DFT results

Mg2HgO3 in Pmmm, orthorhombic by r²SCAN => mean atomic volume 11.4 A^3/atom
BaCuIn in P-6m2, hexagonal by r2SCAN+rVV10 => mean atomic volume 29.5 A^3/atom
CaIn2Zn3 in P4/mmm, tetragonal by GGA-PBEsol => mean atomic volume 20.9 A^3/atom
ordered Cs1.5Rb0.5S in P-4m2, tetragonal, at a pressure of 0.5 GPa by r2SCAN+D3(BJ)-ATM => mean atomic volume 41.8 A^3/atom
RuNiGe2 in Fm-3m, cubic by GGA-PBEsol => mean atomic volume 13.2 A^3/atom
TaVIr2O8 in Immm, orthorhombic, -0.5% equibiaxial strain in (001) by HSE => mean atomic volume 10.6 A^3/atom
Au3Ag2In in P-6m2, hexagonal by PET-OMat-S (machine-learned potential) => mean atomic volume 18.9 A^3/atom
diamond (carbon), [110] axis strained uniaxially by -0.5% by GGA-PBEsol => mean atomic volume 5.6 A^3/atom; vs measured: unstrained C (Fd-3m): volume = 5.67 Å³/atom (313 K, diffraction)
Ba2TlVO6 in Fm-3m, cubic by HSE => mean atomic volume 13.8 A^3/atom
In2Ga2As3Sb in Amm2, orthorhombic by LDA => mean atomic volume 26.5 A^3/atom
CaGe2O5 in P-1, triclinic, -1% equibiaxial strain in (100) by rigid-ion Morse (force field) => mean atomic volume 11.7 A^3/atom; vs measured: unstrained CaGe2O5 (P-1): volume = 11.35 Å³/atom (diffraction)
Be2Hg2STe3 in Pmm2, orthorhombic, -1% equibiaxial strain in (001) by GGA-PBEsol => mean atomic volume 25.2 A^3/atom
Sr2RuInO6 in Fm-3m, cubic by HSE12s (remark: not the ground state) => mean atomic volume 12.9 A^3/atom
Pb3SnSe4 in C2/m, monoclinic by HSE => mean atomic volume 28.9 A^3/atom
WIr3 in Pm-3m, cubic by r²SCAN => mean atomic volume 14.5 A^3/atom; vs measured: WIr3 (P63/mmc): volume = 14.35 Å³/atom (diffraction)
EuMoCoP2 in I-4m2 by MACE-MPA-0 (machine-learned potential) => mean atomic volume 16.4 A^3/atom
barium hexafluoroiridate(IV) (BaIrF6) in R-3m, rhombohedral, -0.75% equibiaxial strain in (11-20) by GGA-PBEsol => mean atomic volume 14.4 A^3/atom; vs measured: unstrained BaIrF6 (R-3): volume = 14.38 Å³/atom (293 K, diffraction)
strontium orthostannate (Sr2SnO4) in Cmce, orthorhombic, -3% equibiaxial strain in (100) by r2SCAN+D3(BJ) => mean atomic volume 14.2 A^3/atom
SrNiAlGe2 in I4mm, tetragonal by r2SCAN+rVV10 => mean atomic volume 18.9 A^3/atom
Co2Al2Si in P-3m1, trigonal, [0001] axis strained uniaxially by +1% by LDA => mean atomic volume 12.4 A^3/atom
TaMoN2 in P-6 by MS0 => mean atomic volume 11.1 A^3/atom
Sc2Hf2BiSb in I4mm, tetragonal by r2SCAN+rVV10 => mean atomic volume 23.0 A^3/atom
Gd3GaO in Pm-3m, cubic by MACE-MPA-0 (machine-learned potential) (remark: not the ground state) => mean atomic volume 22.0 A^3/atom
LaZn3 in Pmmn, orthorhombic by r2SCAN+SOC => mean atomic volume 20.8 A^3/atom